Simulation summary

Q: What does r2SCAN give for BaLaCuGaO5 [No. 42]?
A: The max. atomic moment is 0.55 μ_B, the saturation magnetization is 0.00 T and the energetic preference for ferromagnetism over the lowest-lying alternative ordering is -123.3 meV per magnetic atom.

Task: estimate the r2SCAN result for Th6InAl [No. 225].
Answer: bulk modulus K 66 GPa

Q: What does r²SCAN+rVV10 give for Tl2AgSbS4 [No. 15]?
A: The crystal density is 5.90 g/cc, the energy above the convex hull of competing phases is 65 meV per atom and the E_coh per atom is 3.13 eV atom⁻¹.

Experimentally, VSi2 (P6422) has a volume of 12.82 Å³/atom (diffraction).
Q: What does r2SCAN give for C40 VSi2 [No. 180] (spin polarisation off)?
A: The volume is 12.5 Å3/atom.

Q: What does r2SCAN give for Cs2MnTe3O12 [No. 166]?
A: The heat of formation is -1.47 eV atom⁻¹.

Task: estimate the r²SCAN+rVV10 result for Eu3Be4Si2As2 [No. 164].
Answer: bulk modulus K 70 GPa

Q: What does r²SCAN+rVV10 give for Pb7S2Br10 [No. 6]?
A: The heat of formation is -0.96 eV atom⁻¹.

Q: What does r2SCAN give for SrCa(CO3)2 [No. 11]?
A: The bulk modulus K is 70 GPa.

Q: What does HSE06 give for Rb2MgHgBr6 [No. 83]?
A: The calculated smallest direct band-gap energy Eg,dir is 2.31 eV.

Task: estimate the HSE06 result for orthorhombic K3SbS4.
Answer: calculated band-gap energy 3.40 eV

Task: estimate the r²SCAN+rVV10 result for CsEuI2Br [P4/mbm].
Answer: crystal density 4.45 g/cc, energy above the convex hull of competing phases 49 meV per atom and E_coh per atom 3.46 eV atom⁻¹

Q: What does r2SCAN give for CeMo4O13 [No. 35]?
A: The crystal density is 5.31 g/cc, the energy above the convex hull of competing phases is 79 meV per atom, the E_coh per atom is 5.83 eV atom⁻¹ and the DOS at EF is 0.19 per eV per atom.

In experiments on Yb2O3 (body-centred cubic, Ia-3), the formation enthalpy is -433.7 kcal/mol (298 K).
Task: estimate the r2SCAN result for Yb2O3 [R-3c].
Answer: heat of formation -3.40 eV atom⁻¹

In the lab, CoCl2 (CdCl2 type, R-3m) shows a density of 3.356 g/cm³. In the lab, CoCl2 (R-3m) shows a cohesive energy of 3.42 eV per atom (heats of formation).
Task: estimate the r²SCAN+rVV10 result for CoCl2 [No. 58].
Answer: crystal density 3.71 g/cc, energy above the convex hull of competing phases 32 meV per atom and E_coh per atom 3.58 eV atom⁻¹

Task: estimate the r²SCAN+U result for CeCoF6 [R-3].
Answer: bulk modulus K 9 GPa

Task: estimate the r²SCAN+rVV10 result for HfTe2 [No. 186].
Answer: total magnetic moment per atom 0.00 μ_B/atom

Task: estimate the r²SCAN+U result for NiMn2F6 [P-31m].
Answer: bulk modulus K 100 GPa

Q: What does PBE give for TaNiB [No. 62]?
A: The volume is 11.1 Å3/atom.

Q: What does r2SCAN give for TiBr2F [Immm] (bands: r2scan)?
A: The bandwidth W of the frontier d manifold is 1.62 eV, the t_max (frontier d bands) is 0.207 eV, the effective lattice dimensionality set by the strong intersite hopping amplitudes is 2 and the frontier d-level spread is 0.46 eV.

Task: estimate the r2SCAN result for Hf2Fe2In [P4/mbm].
Answer: heat of formation -0.14 eV atom⁻¹

Task: estimate the r2SCAN result for ThCr2Si2-type SrCo2P2.
Answer: heat of formation -0.85 eV atom⁻¹

In the lab, GaN (P63mc) shows a volume of 11.52 Å³/atom (diffraction).
Q: What does r²SCANh give for wurtzite GaN?
A: The volume is 11.3 Å3/atom.

Q: What does r2SCAN give for YNb3O6 [No. 71]?
A: The heat of formation is -2.90 eV atom⁻¹.

Task: estimate the PBE0 result for SrO [No. 194].
Answer: total magnetic moment per atom 0.00 μ_B/atom

In the lab, CsAlF4 (P-62m) shows a volume of 16.12 Å³/atom (diffraction).
Q: What does r2SCAN give for CsAlF4 [No. 88]?
A: The volume is 19.8 Å3/atom.

Q: What does HSE06 give for Sc3AlO6 [Pna21]?
A: The calculated band-gap energy is 6.07 eV.

Task: estimate the HSE06 result for Pb2ZrTiO6 [No. 25].
Answer: calculated band-gap energy 3.42 eV

Task: estimate the r2SCAN result for TbPd3Ge4 [C2/m].
Answer: heat of formation -0.52 eV atom⁻¹

Q: What does LDA against the same mixture give for CaNi3O6 [No. 12] (compare: mixture)?
A: The energy above the competing phase assemblage in the local-density approximation is 15 meV per atom.

Q: What does r2SCAN give for CsCuF4 [No. 140]?
A: The r2SCAN electronic dielectric constant is 2.31.

Q: What does r²SCAN+rVV10 fit to orders give for MnZn2As2 [No. 59] (transition: Néel)?
A: The Curie-Weiss temperature from energy mapping is -2208 K.

Task: estimate the r2SCAN result for LuMn2Ge2 [No. 139].
Answer: frozen-geometry energy gain of ferromagnetic over antiparallel order -46.6 meV per magnetic atom, Δ(E_↑↓ − E_↑↑) per 1% increase in cell volume 4.28 meV per magnetic atom, volume change on going from antiparallel to parallel spin order 1.78 % and ratio of local moment magnitudes in the ferromagnetic state to those in the antiferromagnetic state 1.02